In the lab, unstrained SrTiO3 (cubic perovskite, Pm-3m) shows a highest zone-centre phonon of 546 cm⁻¹ (earlier experimental reports). According to r2SCAN+D3(BJ), cubic SrTiO3 (Pm-3m) (+3% uniaxial strain along [001], other dimensions held) (remark: without LO-TO splitting) has a maximum zone-center phonon frequency (no LO-TO splitting) of 526 1/cm.
At the PBE level, CrMoO6 (P4mm) (remark: doubtful; without LO-TO splitting) shows a maximum zone-center phonon frequency (no LO-TO splitting) of 1041 1/cm.
Experiment gives unstrained YTaO4 (M fergusonite (monoclinic)) a highest zone-centre phonon of 825 cm⁻¹ (Raman-active modes only, Raman spectroscopy). At the SevenNet-0 (machine-learned potential) level, YTaO4 (P-4m2, tetragonal) (constrained to the InTaO4 lattice) (remark: without LO-TO splitting) shows a maximum zone-center phonon frequency (no LO-TO splitting) of 672 1/cm.
Experimentally, unstrained GaP (zinc blende, F-43m) has a highest zone-centre phonon of 367 cm⁻¹ (Raman spectroscopy). At the r2SCAN level, GaP (F-43m, cubic) (constrained to the InP lattice) (remark: without LO-TO splitting) shows a maximum zone-center phonon frequency (no LO-TO splitting) of 263 1/cm.
In the lab, unstrained NbC (Fm-3m) shows a zone-centre TO phonon of 17 THz (zone-centre optical mode, TO and LO not distinguished). At the MEAM (force field) level, rock-salt NbC (Fm-3m) (-1.5% biaxial strain in the (111) plane) (remark: without LO-TO splitting) shows a maximum zone-center phonon frequency (no LO-TO splitting) of 541 1/cm.
According to PBE, a 2D sheet of WMoTe4 (remark: without LO-TO splitting) has a maximum zone-center phonon frequency (no LO-TO splitting) of 276 1/cm.
According to PBEsol, Hf3Si3N8 (R3, rhombohedral) (remark: without LO-TO splitting) has a maximum zone-center phonon frequency (no LO-TO splitting) of 898 1/cm.
At the SevenNet-l3i5 (machine-learned potential) level, W2PdNi (Pmmm, orthorhombic) (remark: without LO-TO splitting) shows a maximum zone-center phonon frequency (no LO-TO splitting) of 226 1/cm.
According to SevenNet-0 (machine-learned potential), RuSi2 (Fm-3m, cubic) (remark: without LO-TO splitting) has a maximum zone-center phonon frequency (no LO-TO splitting) of 255 1/cm.
According to AM05, FeBr2 (P4_2/mnm, tetragonal) (remark: not the ground state; without LO-TO splitting) has a maximum zone-center phonon frequency (no LO-TO splitting) of 201 1/cm.
At the PBEsol level, NiSi2 (Fm-3m, cubic) (uniaxially strained by -3% along [001]) (remark: without LO-TO splitting) shows a maximum zone-center phonon frequency (no LO-TO splitting) of 369 1/cm.
According to LDA, Sn2Ge2Se3Te (P4/mmm, tetragonal) (remark: without LO-TO splitting) has a maximum zone-center phonon frequency (no LO-TO splitting) of 147 1/cm.
According to Stillinger-Weber (force field), Hg4S2SeTe (P3m1, trigonal) (remark: without LO-TO splitting) has a maximum zone-center phonon frequency (no LO-TO splitting) of 335 1/cm.
At the SevenNet-0+D3(BJ) (machine-learned potential) level, InGaSSe (P-6m2, hexagonal) (remark: without LO-TO splitting) shows a maximum zone-center phonon frequency (no LO-TO splitting) of 278 1/cm.
According to PBEsol, Pb4SSe3 (P4/mmm, tetragonal) (uniaxially strained by -4.5% along [001]) (remark: without LO-TO splitting) has a maximum zone-center phonon frequency (no LO-TO splitting) of 223 1/cm.
According to PBE, Al2AsSb (R3m, rhombohedral) (+1.5% (0001) biaxial strain) (remark: without LO-TO splitting) has a maximum zone-center phonon frequency (no LO-TO splitting) of 341 1/cm.
At the r2SCAN level, SrPbPBr (Pmm2) (on the lattice of BaPbPBr) (remark: without LO-TO splitting) shows a maximum zone-center phonon frequency (no LO-TO splitting) of 268 1/cm.
At the r2SCAN level, MgZnO2 (P-3m1, trigonal) (remark: without LO-TO splitting) shows a maximum zone-center phonon frequency (no LO-TO splitting) of 666 1/cm.
At the SevenNet-l3i5 (machine-learned potential) level, TaW3Si8 (Pmmm, orthorhombic) (remark: without LO-TO splitting) shows a maximum zone-center phonon frequency (no LO-TO splitting) of 464 1/cm.
At the MACE-MPA-0 (machine-learned potential) level, SnSi5C6 (R3, rhombohedral) (remark: without LO-TO splitting) shows a maximum zone-center phonon frequency (no LO-TO splitting) of 801 1/cm.
At the SevenNet-0 (machine-learned potential) level, Al4SnO8 (C2/m, monoclinic) (remark: without LO-TO splitting) shows a maximum zone-center phonon frequency (no LO-TO splitting) of 787 1/cm.
At the PET-OMat-S+D3(BJ) (machine-learned potential) level, InGaPAs (P3m1) (-0.5% biaxial strain in the (11-20) plane) (remark: without LO-TO splitting) shows a maximum zone-center phonon frequency (no LO-TO splitting) of 343 1/cm.
At the MACE-MPA-0+D3(BJ) (machine-learned potential) level, Ba2ZrSnO6 (P4/mmm, tetragonal) (remark: without LO-TO splitting) shows a maximum zone-center phonon frequency (no LO-TO splitting) of 709 1/cm.
According to PBE, B1 YAs (remark: without LO-TO splitting) has a maximum zone-center phonon frequency (no LO-TO splitting) of 177 1/cm.